Formula & Symmetry & Case & Method & Remark & Result & measured \\
\hline
ZnSnSb2 & I-42d & Al substituting for Sn, 12.5% Al & GGA-PBE & - & calculated HOMO-LUMO gap 0.000 eV & - \\
Sn$_2$MgO$_3$ & P2$_1$/m & Sb-on-Mg substitution, 1/4 substitution & MACE-MPA-0+D3(BJ) (machine-learned potential) & - & substitutional energy 2.43 eV & - \\
NbSSe & P6$_3$mc & two-dimensional (2D) nanosheet, 4 ML & PBE+D3(BJ) & - & ⟨d$_{NN}$⟩ 2.508 Å; vertical distance between the top and bottom atoms 21.75 Å; average interlayer spacing 6.168 Å & - \\
MnP-type PtGe & Pnma & (001) surface, 9.2 Å film & SCAN & - & work function 4.85 eV & - \\
Hf$_2$PbCaO$_6$ & Pmm2 & - & BLYP & - & ΔE$_f$ -3.13 eV atom⁻¹ & - \\
HfZrO3Te & - & neutral O vacancy (site 3 of 3) in a sheet, 24-atom cell, from the pure elements & WC & doubtful: it includes the strain energy of another functional's geometry & E$_f$ 6.90 eV & - \\
In$_6$P$_3$As$_2$Sb & P-4m2 & neutral antisite As on the In sublattice (site 1 of 3), 24 atoms per supercell & GGA-PBEsol & - & average outward displacement of the defect's nearest neighbors -0.045 Å; largest host-atom relaxation distance 0.064 Å & - \\
cesium nickel chloride & P6$_3$/mmc & - & r²SCAN+rVV10 & - & volume per atom 25.7 Å³/atom & volume 25.93 Å³/atom (100 K, diffraction) \\
PtZrS$_2$Se$_2$ & Pm & - & PBE+D3(BJ) & - & volume per atom 20.9 Å³/atom & - \\
Cd9TeSe8 & Cm & close pair & Stillinger-Weber (force field) & - & binding energy E$_b$ of the defect pair (negative for attraction) 0.001 eV & - \\
Hg$_2$SeTe (110) & Pmc2$_1$ & film 3.9 angstroms in thickness & PBE+D3(BJ) & - & CBM depth below vacuum 4.20 eV & - \\
Pb$_2$SnCo$_3$Th$_3$ & Amm2 & - & GGA-PBEsol & - & ΔE$_f$ -0.40 eV atom⁻¹ & - \\
Al$_2$PSb (11-20) & R3m & film 18.5 angstroms in thickness & r²SCAN+D3(BJ) & - & IP 4.92 eV & - \\
NbTaLi$_2$O$_6$ & R3 & neutral Ta monovacancy, 40-atom simulation cell, with respect to the elemental phases & GGA-PBEsol & - & E$_f$ 18.04 eV & - \\
PtZrSn$_2$S$_4$Se$_4$ & - & two-dimensional (2D) nanosheet & r²SCAN & - & IP 6.28 eV & - \\
Al$_4$PtIr$_2$ & C2/m & - & GGA-PBE & - & ΔE$_f$ -0.58 eV atom⁻¹ & - \\
hafnium digermanide (001) & Cmcm & film 9.4 angstroms in thickness & r²SCAN & - & ⟨d$_{NN}$⟩ 2.631 Å; z$_{max}$ − z$_{min}$ of the slab's atomic positions 7.770 Å; minimum interatomic distance 2.502 Å & - \\
ZrPbPBr & Pmn21 & - & PBE+D3(BJ) & - & volume per atom 24.6 Å³/atom & - \\
Ga2Al3Sb5 & C2 & (100) surface, 9.7 Å film & GGA-PBE & - & IP 4.57 eV & - \\
silver (111) & - & film 14.4 angstroms in thickness & GGA-PBE & - & ⟨d$_{NN}$⟩ 2.918 Å; z$_{max}$ − z$_{min}$ of the slab's atomic positions 11.88 Å; minimum interatomic distance 2.917 Å & - \\
Hf2CN & P4/mmm & O substituting for N, 1 in 8 & GGA-PBEsol & doubtful: it includes the strain energy of another functional's geometry & substitutional energy -1.32 eV & - \\
antifluorite sodium selenide (110) & - & film 14.5 angstroms in thickness & GGA-PBE & - & IP 4.61 eV & - \\
TaNbW5Mo & R3m & neutral W vacancy (next to 1 Mo, 1 Nb, 3 Ta and 9 W), 32-atom cell & r²SCAN & - & average outward displacement of the defect's nearest neighbors -0.025 Å; largest host-atom relaxation distance 0.088 Å & - \\
PdTa2S3Se3 & Cm & - & PBE+D3(BJ) & - & electronic DOS in a window of about ±0.2 eV centered on the Fermi energy 0.151 states/eV per atom & - \\